Simulation summary

SrCu2N2 in P2/m, No. 10 | PBEsol | density of states within about 0.2 eV of the Fermi level 0.698 states/eV per atom
CoCuAl3 in P3m1, +2% biaxial strain in the (11-20) plane, other dimensions held | PBEsol | computed band gap 0.00 eV
BaSrTi2O6 in P4/mmm, No. 123 | RPBE | electron effective mass 0.61 electron masses
GeZr2O6 in C222, No. 21 | PBE | electron effective mass 0.72 electron masses
ordered Hf0.5Ti0.5N in P4/mmm, No. 123, under biaxial strain of +3% in the (001) plane | PET-OMat-S (machine-learned potential) | lowest optical phonon at the zone centre (negative if imaginary) 185.3 cm⁻¹
ordered MgS0.5Se0.5 in R3m, No. 160 | PBE | volume 25.5 Å³ per atom
GaNbC2 in P63mc, No. 186 | PBEsol | volume 13.3 Å³ per atom
ordered Ta0.5Nb0.5P in Pc, No. 7, Pc atomic arrangement with 75% mixed pairs | PBEsol | volume 15.5 Å³ per atom
ordered Ta0.5Nb0.5Co2 in P-6m2, No. 187, (0001) plane strained biaxially by +2.4%, remaining dimensions unchanged | PBEsol | density of states within about 0.4 eV of the Fermi level 1.434 states/eV per atom | spin polarisation near the Fermi level -11.94 % | energy relative to the unstrained cell 21.10 meV/atom | mean in-plane stress, positive in tension 12.30 GPa
HfSSe in P2/m, No. 10, uniaxial strain ε = +1% along [001] | PBE+D3(BJ) (remark: without LO-TO splitting) | highest zone-center phonon 310 cm⁻¹
zinc-blende InP | PBE+D3(BJ) | volume 25.6 Å³ per atom; vs observed: volume = 25.03 Å³/atom (diffraction)
K2MgH4 in I4/mmm, No. 139, under biaxial strain of +1.2% in the (001) plane | PBEsol | lowest optical phonon at the zone centre (negative if imaginary) 108.8 cm⁻¹ | mean electronic relative permittivity 3.287 | long-wavelength refractive index (mean over directions) 1.813 | birefringence (extraordinary less ordinary index) -0.040